Computed values

- scheelite-type BaWO4 (I41/a), -3% biaxial strain in the (001) plane: PBEsol (remark: without LO-TO splitting) maximum zone-center phonon frequency (no LO-TO splitting) 932 cm⁻¹ [measured: unstrained BaWO4 (scheelite, I41/a): highest zone-centre phonon 926 cm⁻¹ (single crystal, 300 K, Raman scattering)]
- YNbO4 (P21/c, No. 14): AM05 (remark: doubtful) electron effective mass m* 0.66 m_e